Calculated properties

(0 1 0)-oriented LuHOSe surface (#11), 3.9 Å film by HSE -> theoretical energy band gap 3.68 eV
(10-10)-oriented CuNi2Co2 surface (#164), 6.4 Å film by r²SCAN -> total magnetic moment per atom 1.03 Bohr magnetons per atom
Ni5AsTe2 (I4/mmm) by r²SCAN+D3(BJ) -> unit cell dimension a 3.710 Å, unit-cell parameter c 18.53 Å, mass density 8.119 g cm⁻³, ⟨dNN⟩ 2.461 Å, avg. interlayer spacing 9.267 Å
alpha-MgLiN (#216) by HSE -> theoretical widest gap in the density of states around EF 3.545 eV, theoretical energy gap between occupied and unoccupied states 3.545 eV; vs expt.: MgLiN (alloy, Fm-3m): band gap = 3.3 eV
In3N2P (#36), Cd incorporated on the In sublattice (site 3 of 3), 1 in 12 by PET-MAD-S 1.6 (machine-learned potential) -> substitution energy E_sub 1.14 eV
NiCu8Ga6 (R-3), (10-11) surface, 11.0 Å film by HSEsol (remark: doubtful: it includes the strain energy of another functional's geometry) -> surface formation energy 1.34 J m⁻²
MnCuCs2I5Cl (#42) by HSE (remark: doubtful: it includes the strain energy of another functional's geometry) -> mixing energy relative to Cs2CuMnCl6 and Cs2CuMnI6 in the I4/mmm structure 0.251 meV per atom
ZnCrNiO4 (Imma), F substituting for O (next to 1 Cr, 2 Ni and 1 Zn), 1 in 16 by r²SCAN+rVV10 (remark: doubtful: it includes the strain energy of another functional's geometry) -> substitution energy E_sub -1.25 eV
Co9Ir15Ru11Cu (#157) by HSEsol -> electronic DOS in a window of about ±0.4 eV centered on the Fermi energy 0.684 states/eV per atom, spin polarization P close to the Fermi level 4.13 %, largest single-site spin moment (m_max) 2.251 μB
KCs3S2 (#115), neutral Cs antisite on the K site, 24-atom cell, from the pure elements by GGA-PBEsol -> formation energy E_f -0.11 eV
SrPb3Cu2O4F4 (Amm2) by HSE (remark: doubtful: it includes the strain energy of another functional's geometry) -> mixing energy relative to Sr2CuO2F2 and Pb2CuO2F2 in the I4/mmm structure -3.297 meV per atom
Cu3Pt4W (#12), neutral Cu antisite on the Pt site, 32-atom cell, from the pure elements by GGA-PBEsol (remark: doubtful: it relaxed to a cell whose proportions differ from the given one's by over 8%) -> formation energy E_f 0.71 eV